Simulation summary

According to DFT-r2SCAN, YInN2 in P4/nmm has an electron effective mass of 0.31 mₑ.
At the DFT-PBE level, hexagonal-diamond germanium in P6_3/mmc, hexagonal (under biaxial strain of -0.75% in the (0001) plane) shows an average volume per atom of 23.8 Å^3/atom. Experimentally, unstrained Ge (Fd-3m) has a volume of 22.64 Å³/atom (298 K, diffraction).
At the DFT (LDA) level, SnSi3C2Ge2 in Pmm2, orthorhombic shows a DOS within ~0.2 eV of EF of 0.221 states/eV per atom.
At the PW91 level, B2 TiRu in Pm-3m shows an average volume per atom of 14.6 Å^3/atom. As measured, it has a volume of 14.47 Å³/atom (diffraction).
At the DFT-PBE level, Co3NiCu in R3m (+0.8% uniaxial strain along [0001]) shows a total magnetic moment per atom of 1.10 μB/atom.
At the DFT-PBEsol level, orthorhombic antimony(III) oxide in Pccn, orthorhombic shows a formation energy from the elements of -1.36 eV/atom. When Sb2O3 (Pccn) is measured, the formation enthalpy is -708.7 kJ/mol (298 K, assessed thermochemical value).
At the revTPSS level, Zr2CSn MAX phase (under biaxial strain of -1.5% in the (0001) plane) shows a DOS within ~0.2 eV of EF of 0.399 states/eV per atom.
At the PBE+D3(BJ) level, GaInAsSb in R3m, rhombohedral shows a DOS within ~0.2 eV of EF of 0.116 states/eV per atom.
At the DFT-PBE level, hafnium tantalum niobium carbide (HfTa2Nb2C5) in Imm2, orthorhombic (under biaxial strain of +3% in the (001) plane) shows a distance from hafnium to the furthest atom in its first coordination sphere of 2.318 Å and an out-of-plane strain normal to (001) of -1.659 %.
According to DFT (LDA), cobalt nickel germanide (CoNiGe2) in Pmn2_1, orthorhombic (under biaxial strain of -1% in the (001) plane) has an average volume per atom of 12.4 Å^3/atom.
At the PET-OMat-S (machine-learned potential) level, ordered Ge1.5Si1.5N4 in R-3m, rhombohedral shows a compression modulus of 257 GPa.
At the DFT-PBE level, D022 NbAl3 in I4/mmm shows an a-axis length of 3.850 Å, a lattice parameter c of 8.631 Å, a D_calc of 4.513 g/cm^3 and an average nearest-neighbor distance of 2.722 Å. In the lab, it shows a = 3.844, c = 8.605 Å (D022). In the lab, NbAl3 (DO22, I4/mmm) shows a density of 4.5 g/cm³ (approximate).
At the DFT-PBEsol level, the La-Cu compound LaCu in Pm-3m, cubic shows a D_calc of 7.267 g/cm^3, an average nearest-neighbor distance of 3.109 Å, an a-axis length of 3.590 Å and an average of the 8 shortest interatomic distances from the Cu site of 3.109 Å.
At the DFT-PBEsol level, palladium nickel germanide (PdNiGe2) in Pmc2_1, orthorhombic (-4.5% biaxial (001) strain at constant perpendicular cell length) shows a DOS within ~0.2 eV of EF of 0.269 states/eV per atom, an E_strain of 67.47 meV atom⁻¹ and an average in-plane stress (σxx + σyy)/2 (tensile > 0) of -18.40 GPa.
At the DFT-PBE level, cesium lead tin chloride (Cs2PbSnCl6) in P4/mmm, tetragonal (+1.5% shear, axes [110] and [001]) (remark: doubtful: the result may have an error that comes from the set-up or the analysis) shows an electron effective mass of 0.26 mₑ.
At the DFT (LDA) level, ordered Hf0.5Zr0.5O2 in Pc, monoclinic (uniaxial strain ε = -2% along [010]) shows an E_strain of 4.031 meV atom⁻¹ and a uniaxial stress (tension positive) of -5.884 GPa.
According to MACE-MPA-0 (machine-learned potential), orthorhombic iridium monosilicide (+2.25% shear, axes [100] and [010]) has an E_strain of 2.427 meV atom⁻¹ and a shearing stress of 2.389 GPa.
According to rev-vdW-DF2, Mo3WSe2Te6 in P-6m2, hexagonal (+2.25% shear, axes [11-20] and [1-100]) has an average nearest-neighbor distance of 2.666 Å, a minimum first-shell distance around Se of 2.562 Å and a distance from selenium to the furthest atom in its first coordination sphere of 2.579 Å.
At the MACE-MPA-0 (machine-learned potential) level, ordered Ga0.25Al0.75Sb in I2_12_12_1, orthorhombic shows an energy relative to the P-4m2 ordering of -0.435 meV atom⁻¹.
At the PET-OMat-S (machine-learned potential) level, Co2Ag2AlAs in P3m1 shows a Voigt–Reuss–Hill shear modulus of 25.24 GPa, an E_VRH of 69.33 GPa, an elastic modulus C11 of 173.1 GPa, an elastic modulus C12 of 92.39 GPa, an elastic modulus C13 of 73.65 GPa and an elastic modulus C33 of 83.08 GPa.
At the DFT-PBE level, the Ag-Ru compound AgRu in P-6m2, hexagonal shows a DOS within ~0.2 eV of EF of 1.473 states/eV per atom and an average electron speed at the Fermi level of 3.150 10⁵ m/s.
At the DFT (LDA) level, cubic cobalt(II) oxide in Fm-3m, cubic (in the unit cell of FeO) shows a DOS within ~0.2 eV of EF of 1.870 states/eV per atom, an average electron speed at the Fermi level of 1.201 10⁵ m/s, a spin polarization near the Fermi level of -87.13 % and a largest single-site spin moment (m_max) of 2.508 Bohr magnetons. Experiment gives unstrained CoO (Fm-3m) an ordered moment of 3.98 μB (for Co, at a low temperature).
According to DFT-PBEsol, chromium molybdenum nitride (CrMo7N8) in P3m1, trigonal has a DOS within ~0.4 eV of EF of 0.443 states/eV per atom.
According to DFT-r2SCAN, hafnium zirconium titanium sulfide (HfZrTi2S8) in C2/m, monoclinic (in the unit cell of HfZrSn2S8) has an average nearest-neighbor distance of 2.498 Å and an average of the 6 shortest interatomic distances from the Ti site of 2.485 Å.